First-principles data

Within SCAN, perovskite potassium copper fluoride [I4/mcm] is found to have a lattice constant a of 5.792 Å and a lattice constant c of 7.812 Å. In experiments on it, a = 5.855, c = 7.85 Å (tetragonal distorted perovskite, 298 K, larger tetragonal cell, X-ray powder diffraction).
Na2Be4(B2O5)(BO3)2 [P1] was studied in r2SCAN+D4, where its lattice constant a equals 8.821 Å, its lattice constant b equals 12.664 Å, its lattice constant c equals 15.197 Å, its cell angle α equals 90.00 degrees, its cell angle β equals 89.99 degrees and its cell angle γ equals 69.51 degrees.
Within vdW-DF-cx, pyrite-type cobalt diselenide is found to have a lattice constant a of 5.766 Å. Experiment gives it a = 5.859 Å.
antifluorite Mg2Sn [Fm-3m] was studied in B3LYP, where its lattice constant a equals 6.804 Å. Experiment gives Mg2Sn (Fm-3m) a = 6.765 Å (antifluorite, 298 K).
Within PBE0, BaLa2ZnO5 [I4/mcm] is found to have a lattice constant a of 6.892 Å and a lattice constant c of 11.589 Å. Measurements on it find a = 6.91, c = 11.598 Å (diffraction).
Within optB88-vdW, Ni3Ti-type TiPd₃ is found to have a lattice constant a of 5.542 Å and a lattice constant c of 9.055 Å. Experiment gives it a = 5.489, c = 8.964 Å (DO24).
Nb₃Ir [Pm-3n] was studied in vdW-DF3-opt2, where its lattice constant a equals 5.136 Å. As measured, it has a = 5.136 Å (Cr3Si type (A15)).
bcc Fe [Im-3m] was studied in optB86b-vdW, where its lattice constant a equals 2.807 Å. As measured, it has a = 2.866 Å (bcc, bulk).
Within r2SCAN+rVV10, chalcopyrite silver aluminum sulfide is found to have a lattice constant a of 5.709 Å and a lattice constant c of 10.289 Å. In experiments on it, a = 5.707, c = 10.28 Å (chalcopyrite, 298 K).
buetschliite (K₂Ca(CO₃)₂) was studied in revPBE, where its lattice constant a equals 5.505 Å and its lattice constant c equals 19.372 Å. Experiment gives it a = 5.387, c = 18.16 Å (diffraction).
CsYTe₃O₈ [R-3] was studied in PBEsol, where its lattice constant a equals 7.309 Å and its lattice constant c equals 28.855 Å. Experiment gives CsYTe3O8 (R-3) a = 7.377, c = 28.933 Å (298 K, diffraction).
Within r²SCAN, ThCr2Si2-type BaPd₂As₂ is found to have a lattice constant a of 4.510 Å and a lattice constant c of 10.458 Å. Experimentally, it has a = 4.486, c = 10.315 Å (high-temperature form, ThCr2Si2 type).
chalcopyrite cadmium silicon arsenide was studied in MS2, where its lattice constant a equals 5.880 Å and its lattice constant c equals 10.847 Å. Measurements on CdSiAs2 (I-42d) find a = 5.884, c = 10.882 Å (chalcopyrite, 298 K).
Within r²SCAN, hcp Sc [P63/mmc] is found to have a lattice constant a of 3.287 Å and a lattice constant c of 5.333 Å. In experiments on it, a = 3.3, c = 5.23 Å (hcp).
Within HSE06+D3, trigonal Se [P3221] is found to have a lattice constant a of 4.194 Å and a lattice constant c of 4.972 Å. Measurements on it find a = 4.36, c = 4.96 Å (γ).
Within vdW-DF2, Rb₅Li₆B₁₁O₂₂ [C2] is found to have a lattice constant a of 11.833 Å, a lattice constant b of 7.177 Å, a lattice constant c of 14.028 Å and a cell angle β of 107.22 degrees.